DFT results

MoS3 in #74 (-2% biaxial strain in the (001) plane) was studied in GFN1-xTB (tight binding), where its volume equals 19.1 Å³ per atom.

Sn4SeS3 in #8 was studied in GGA-PBEsol (remark: doubtful), where its mean electronic relative permittivity equals 10.14 and its long-wavelength refractive index (mean over directions) equals 3.185.

Within HSE, MgHfSiO5 in Cc (at 12 GPa) is found to have a calculated band gap of 6.31 eV.

Within r²SCAN, Pb5S3Se2 in #12 (remark: without LO-TO splitting) is found to have a highest zone-center phonon of 203 cm⁻¹.

Within LDA, AlGaCaSe4 in #63 is found to have a hole mass (harmonic mean over directions) of 1.052 m_e.

Sn2Al3RuSc3 in #189 was studied in optB88-vdW, where its density of states within about 0.2 eV of the Fermi level equals 0.336 states/eV per atom.

Within LDA, GaLiSeS in #24 is found to have a calculated band gap of 2.53 eV.

Within HSE, Co3Ta in #69 is found to have a density of states within about 0.4 eV of the Fermi level of 0.366 states/eV per atom, a spin polarisation near the Fermi level of -18.12 % and a largest spin moment on one atom of 1.771 μB.

Within PBEsol+DMFT, MoKCs2F6 in #225 is found to have a largest lasting moment of a d shell in the paramagnet of 2.858 μB and a largest instantaneous moment of a d shell of 2.952 μB.

Within r²SCAN, CsGeH3 in #160 is found to have a volume of 20.0 Å³ per atom.

VSi5C6 in #156 was studied in MS-B86bl, where its density of states within about 0.4 eV of the Fermi level equals 0.128 states/eV per atom, its spin polarisation near the Fermi level equals 57.06 % and its largest spin moment on one atom equals 0.921 μB.

MgSe in #160 (-0.8% uniaxial strain along [1-100]) was studied in GGA-PBEsol, where its lowest optical phonon at the zone centre (negative if imaginary) equals 46.64 cm⁻¹, its mean lattice thermal conductivity at 300 K equals 13.13 W/(m K), its lattice thermal conductivity across the c axis at 300 K equals 13.53 W/(m K), its lattice thermal conductivity along the c axis at 300 K equals 12.33 W/(m K) and its mean lattice thermal conductivity at 300 K with a single isotope of each element equals 13.96 W/(m K).

Within GGA-PBEsol, CsVN2 in Fd-3m is found to have a calculated band gap of 0.56 eV.

Within HSE, GaV in #63 is found to have a formation energy of -0.21 eV per atom.

Within optB88-vdW, Ir2ZrSc in #65 is found to have a density of states within about 0.2 eV of the Fermi level of 0.632 states/eV per atom and a mean Fermi velocity of 4.865 10⁵ m/s.

BiAlO3 in #12 (-1% biaxial strain in the (001) plane) was studied in HSE, where its lattice constant a equals 9.570 Å, its lattice constant b equals 3.851 Å, its lattice constant c equals 6.636 Å, its density equals 7.808 g/cm³, its mean distance to the nearest neighbour equals 1.927 Å and its shortest distance from O to its first shell of neighbours equals 1.874 Å. In experiments on unstrained BiAlO3 (perovskite, R3c), the density is 8.201 g/cm³ (from unit-cell volume).

Within r2SCAN+D4, Bi2CaO4 in #12 is found to have a mean electronic relative permittivity of 4.580 and a long-wavelength refractive index (mean over directions) of 2.140.

Cu4Hg in #87 (+2% uniaxial strain along [110], other dimensions held) was studied in SG4, where its calculated band gap equals 0.00 eV.

Within r²SCAN, InYTe2 in R3m (on the lattice of InBiTe2) is found to have a calculated smallest direct gap of 1.450 eV.

D019 Al3Y was studied in mBEEF, where its density of states within about 0.2 eV of the Fermi level equals 0.325 states/eV per atom.

Within r²SCAN, InNaSe2 in #164 (remark: without LO-TO splitting) is found to have a highest zone-center phonon of 216 cm⁻¹.

rock-salt TaC (+3% uniaxial strain along [110]) was studied in HSE, where its volume equals 11.2 Å³ per atom. Experimentally, unstrained TaC (Fm-3m) has a volume of 11.04 Å³/atom (diffraction).

Within optPBE-vdW, Sb4Se3 in #166 (remark: without LO-TO splitting) is found to have a highest zone-center phonon of 187 cm⁻¹.

AuRh3La2 in #166 was studied in MACE-MPA-0 (machine-learned potential), where its shear modulus (Hill average) equals 29.52 GPa, its Young's modulus (Hill average) equals 81.65 GPa, its elastic constant C11 equals 169.1 GPa, its elastic constant C12 equals 95.03 GPa, its elastic constant C13 equals 91.02 GPa and its elastic constant C33 equals 157.0 GPa.

Within HSE06+D3(BJ), ZrSe2Cl2 in #12 is found to have a calculated band gap of 1.73 eV.

LiRbTeCl6 in #149 was studied in HISS, where its volume equals 31.2 Å³ per atom.

Within r²SCAN, InCu3 in #139 is found to have a lattice constant a of 3.850 Å, a lattice constant c of 7.457 Å, a density of 9.177 g/cm³ and a mean distance to the nearest neighbour of 2.680 Å.

Within PBEsol0, chalcopyrite MgSiN2 in #122 (+3% uniaxial strain along [110]) is found to have a calculated smallest direct gap of 5.558 eV. In the lab, MgSiN2 (Pna21) shows a smallest direct gap of 6.35 eV (film, optical transmittance).

MgNi4Sb in #12 was studied in SOGGA, where its density of states within about 0.2 eV of the Fermi level equals 0.708 states/eV per atom.

Within SevenNet-0 (machine-learned potential), LuAcNa2Se4 in #10 (remark: without LO-TO splitting) is found to have a highest zone-center phonon of 162 cm⁻¹.

ZnAuNd2Si2 in #187 (at 4 GPa) was studied in LDA (VWN), where its magnetic moment equals 1.18 μB per atom.

Pt3CoCa2 in #12 was studied in PET-OMat-S (machine-learned potential), where its bulk modulus equals 114 GPa.